Calculated properties

Crystal, Space group, System, measured, Method, Remark, Result
PrNiSb, P63/mmc, "(20-23) surface, no spin", -, DFT (r2SCAN), -, surface energy per unit area 1.14 J m-2
In4P3Sb at −2% strain, -, -, -, DFT (PBEsol), -, formation energy relative to the binaries 41.3 meV atom⁻¹
IrOsSi2Th, P4/nmm, -, -, DFT (r2SCAN), -, density 12.81 g/cm^3; energy above the lowest-energy combination of other phases 19 meV atom⁻¹; atomization energy per atom 7.06 eV per atom; electronic DOS g(EF) 0.47 per eV per atom
PtRuSn2Ta2, P-4m2, -, -, DFT (r2SCAN), -, density 12.48 g/cm^3; energy above the lowest-energy combination of other phases 5 meV atom⁻¹; atomization energy per atom 6.20 eV per atom
Hf2N2S, Immm, -, -, r2SCAN+rVV10, -, V/N 16.4 Å3/atom
"MoN on nitride planes Al·Al·Al·Al·Al·Al·Al·Al·Al·Al·Ga on GaN at −2% strain, In in channel plane 2", -, -, -, LDA, planes in order from the GaN, sheet carrier density ns 32.1 10¹²/cm²; minimum nitride-plane buckling 0.57 angstrom; 2DEG depth 3.43 angstrom; subband splitting ΔE 1.09 eV
AsK3Se4, R3c, -, -, r2SCAN+rVV10, -, E_form -0.97 eV per atom
CsPd3Te2, R-3m, -, -, r2SCAN+rVV10, -, E_form -0.04 eV per atom
AuTiS2, P-6m2, -, -, DFT (PBE), -, V/N 19.2 Å3/atom
La3Tl5, Cmcm, (001) face, -, DFT (PBE), -, surface energy per unit area 0.73 J m-2
Al3C5Zr3, R3m, helium interstitial defect, -, DFT (r2SCAN), -, E_bind (single He interstitial) -2.26 eV; change in cell volume induced by one extra helium atom 3.5 Å^3; total magnetic moment of the cell with one extra He atom relative to the pristine cell 0.00 μ_B
zirconium(IV) silicate, I41/amd, -, "formation enthalpy = -2024 kJ/mol (298 K, NIST-JANAF thermochemical tables)", DFT (r2SCAN), -, E_form -3.42 eV per atom